Simulation summary

When ScAlN2 (R-3m) is calculated with revPBE (remark: doubtful: it includes the strain energy of another functional's geometry), the formation energy is -1.33 eV per atom.
When A15 Mo<sub>3</sub>Ir is calculated with LDA (remark: doubtful: it includes the strain energy of another functional's geometry), the formation energy is -0.10 eV per atom.
When Sr2Ti2Bi2OF2 (I4/mmm) is calculated with LAK (remark: doubtful: it includes the strain energy of another functional's geometry), the formation energy is -2.29 eV per atom.
We ran PET-OMat-S (machine-learned potential) on Hg<sub>6</sub>Se<sub>3</sub>TeS<sub>2</sub> (P2) and found that its formation energy is -0.11 eV per atom.
When MnCo<sub>2</sub>NiB<sub>4</sub> (Pm) is calculated with r2SCAN (remark: doubtful: it includes the strain energy of another functional's geometry), the formation energy is -0.30 eV per atom.
When PbHgZn<sub>6</sub>S<sub>8</sub> (P3m1) is calculated with LDA (remark: doubtful: it includes the strain energy of another functional's geometry), the formation energy is -0.70 eV per atom.
When YReSi (P4/nmm) is calculated with PET-OMat-S (machine-learned potential), the formation energy is -0.50 eV per atom.
When ordered WSe<sub>0.5</sub>Te<sub>1.5</sub> (Imm2) (Imm2-type order, 36% pairs of dissimilar atoms) is calculated with rev-vdW-DF2, the formation energy is -0.16 eV per atom.
When SrFeGe (Cmcm) is calculated with PBE, the formation energy is -0.12 eV per atom.
We ran LDA on As4SSe3I4 (Pm) (remark: doubtful: it includes the strain energy of another functional's geometry) and found that its formation energy is -0.35 eV per atom.
When Pb2HfNbO6 (P4/mmm) is calculated with LDA (remark: doubtful: it includes the strain energy of another functional's geometry), the formation energy is -2.64 eV per atom.
When wurtzite BN is calculated with PBEsol+D3(BJ), the formation energy is -1.43 eV per atom. As measured, it has a formation enthalpy of -263.2 kJ/mol (powder, 298.15 K, fluorine bomb calorimetry).
When Cu3Au-type SnNi<sub>3</sub> is calculated with MACE-MPA-0 (machine-learned potential), the formation energy is -0.18 eV per atom. Measurements on SnNi3 (P63/mmc) find a formation enthalpy of -93.8 kJ/mol.
When Zr2Cd (I4/mmm) is calculated with PBEsol, the formation energy is -0.14 eV per atom.
When TiSnSi<sub>2</sub>O<sub>8</sub> (P-4m2) is calculated with SCAN (remark: doubtful: it includes the strain energy of another functional's geometry), the formation energy is -2.66 eV per atom.
We ran PBE+U on Ba<sub>2</sub>VGa<sub>3</sub>O<sub>8</sub> (P2<sub>1</sub>) and found that its formation energy is -2.62 eV per atom.